[GGA-PBEsol] HfZrGe2O8 (Cm, #8) (remark: without LO-TO splitting): highest zone-center phonon = 776 cm⁻¹
[r²SCAN] wurtzite cadmium telluride (P63mc, #186): volume = 35.3 Å³ per atom; vs measured: CdTe (F-43m): volume = 34.01 Å³/atom (diffraction)